r2SCAN meta-GGA predicts that WZnAl2 (space group #119) has a lattice constant a of 3.703 Å and a lattice constant c of 8.455 Å.

r2SCAN+D3(BJ) gives W substituting for Mo (next to 5 Se and 1 Te) in NbMo3Se7Te (space group #1) (1-in-6 replacement) a lattice constant a of 3.375 Å, a lattice constant b of 5.841 Å, a lattice constant c of 13.46 Å, a mean distance from the doped site to its 6 nearest neighbours of 2.563 Å and a change in volume per atom of 0.039 %.

HSE06 hybrid DFT predicts that MgTe (space group #136) has a lattice constant a of 7.798 Å, a lattice constant c of 4.627 Å, a density of 3.587 g/cm³, a mean distance to the nearest neighbour of 2.780 Å and a mean distance from Te to its 4 nearest neighbours of 2.797 Å. As measured, MgTe (wurtzite, P63mc) has a density of 3.85 g/cm³.

r2SCAN meta-GGA gives Zn substituting for Si in Cu3Si (space group #12) (1-in-8 replacement) a lattice constant a of 5.096 Å, a lattice constant b of 5.088 Å, a lattice constant c of 7.610 Å, a mean distance from the doped site to its 12 nearest neighbours of 2.574 Å and a change in volume per atom of 0.175 %.

r2SCAN meta-GGA predicts that GaBiO4 (space group #65) has a lattice constant a of 6.566 Å, a lattice constant b of 6.697 Å, a lattice constant c of 3.227 Å, a density of 8.021 g/cm³, a mean distance to the nearest neighbour of 2.004 Å and a mean distance from Ga to its 6 nearest neighbours of 2.002 Å.

r2SCAN meta-GGA predicts that P substituting for O (site 2 of 2) in CaNi4O8 (space group #166) (3.12% P substitution) has a lattice constant a of 5.666 Å, a lattice constant c of 16.80 Å, a mean distance from the doped site to its 3 nearest neighbours of 2.161 Å and a change in volume per atom of 1.083 %.

r2SCAN meta-GGA gives Pd6AgBi (space group #123) a lattice constant a of 5.645 Å and a lattice constant c of 4.095 Å.

r2SCAN meta-GGA predicts that Cu substituting for Zn in ordered Hg0.75Zn0.25S0.5Se0.5 (space group #35) (1-in-4 replacement) has a lattice constant a of 8.300 Å, a lattice constant b of 8.386 Å, a lattice constant c of 5.902 Å, a mean distance from the doped site to its 4 nearest neighbours of 2.343 Å and a change in volume per atom of -0.879 %.

r2SCAN meta-GGA predicts that La6Sb5Se (space group #12) has a lattice constant a of 7.953 Å, a lattice constant b of 13.77 Å and a lattice constant c of 7.952 Å.

rVV10 gives VSnPtS6 (space group #8) a lattice constant a of 12.63 Å, a lattice constant b of 3.575 Å, a lattice constant c of 8.282 Å, a density of 5.034 g/cm³, a mean distance to the nearest neighbour of 2.439 Å and a β of the conventional cell of 100.6 °.

r2SCAN meta-GGA gives Ta3WRu2 (space group #74) a lattice constant a of 4.480 Å, a lattice constant b of 6.381 Å, a lattice constant c of 13.46 Å, a density of 16.03 g/cm³, a mean distance to the nearest neighbour of 2.735 Å and a shortest distance between two atoms of 2.730 Å.

r2SCAN meta-GGA gives InAl5P3Sb3 (space group P3m1) a lattice constant a of 4.152 Å and a lattice constant c of 20.56 Å.

r2SCAN meta-GGA predicts that TaWV2C4 (space group #10) has a lattice constant a of 5.229 Å, a lattice constant b of 3.044 Å and a lattice constant c of 5.264 Å.

r2SCAN meta-GGA gives Zn substituting for Cu in BaYCuTe3 (space group Cmcm) (25% Zn) a lattice constant a of 4.427 Å, a lattice constant b of 15.02 Å, a lattice constant c of 11.46 Å, a mean distance from the doped site to its 4 nearest neighbours of 2.675 Å and a change in volume per atom of 0.651 %.

HSE06 hybrid DFT predicts that BaPdTe (space group #43) has a lattice constant a of 4.649 Å, a lattice constant c of 16.35 Å, a density of 6.981 g/cm³, a mean distance to the nearest neighbour of 2.982 Å and a mean distance from Ba to its 12 nearest neighbours of 3.566 Å.

r2SCAN meta-GGA predicts that O substituting for F (site 2 of 5) in BaAgF5 (space group P-1) (1 in 20) has a lattice constant a of 4.362 Å, a lattice constant b of 6.810 Å, a lattice constant c of 7.712 Å, a mean distance from the doped site to its nearest neighbour of 1.886 Å and a change in volume per atom of 0.228 %.

r2SCAN meta-GGA gives S substituting for C in Si5C (space group #115) (1-in-8 replacement) a lattice constant a of 3.643 Å, a lattice constant c of 15.16 Å, a mean distance from the doped site to its 4 nearest neighbours of 2.389 Å and a change in volume per atom of 2.231 %.

r2SCAN meta-GGA gives ordered In2SSe0.5Te1.5 (space group #44) a lattice constant a of 4.161 Å, a lattice constant b of 5.711 Å, a lattice constant c of 22.53 Å, a density of 6.112 g/cm³, a mean distance to the nearest neighbour of 2.802 Å and a mean distance from In to its 6 nearest neighbours of 2.948 Å.

r2SCAN meta-GGA gives Cl substituting for O in La2OS2 (space group Ibam) (1 in 6) a lattice constant a of 6.755 Å, a lattice constant b of 11.54 Å, a lattice constant c of 5.978 Å, a mean distance from the doped site to its 4 nearest neighbours of 2.758 Å and a change in volume per atom of 3.067 %.

r2SCAN meta-GGA gives Bi substituting for Co in ε-CoSi (1-in-16 replacement) a lattice constant a of 4.479 Å, a mean distance from the doped site to its 13 nearest neighbours of 2.727 Å and a change in volume per atom of 6.756 %.

r2SCAN meta-GGA gives Ga substituting for Si in Mn5Si3 (space group #193) (1-in-12 replacement) a lattice constant a of 6.982 Å, a lattice constant c of 4.840 Å, a mean distance from the doped site to its 11 nearest neighbours of 2.588 Å and a change in volume per atom of 16.96 %.

r2SCAN meta-GGA predicts that Bi substituting for Te in AgCuIn2Se2Te2 (space group #5) (1-in-8 replacement) has a lattice constant a of 8.619 Å, a lattice constant b of 12.36 Å, a lattice constant c of 6.138 Å, a mean distance from the doped site to its 4 nearest neighbours of 2.825 Å and a change in volume per atom of 0.381 %.

r2SCAN meta-GGA predicts that Ba2IrO4 (space group #139) has a lattice constant a of 4.011 Å, a lattice constant c of 13.35 Å, a density of 8.208 g/cm³, a mean distance to the nearest neighbour of 2.213 Å and a shortest distance between two atoms of 2.005 Å. In experiments on it, a = 4.03, c = 13.333 Å (K2NiF4-type layered perovskite, tetragonal).

r2SCAN meta-GGA gives Cs substituting for K in RbK2I3 (space group #71) (1-in-10 replacement) a lattice constant a of 5.120 Å, a lattice constant b of 7.253 Å, a lattice constant c of 15.38 Å, a mean distance from the doped site to its 6 nearest neighbours of 3.776 Å and a change in volume per atom of 1.997 %.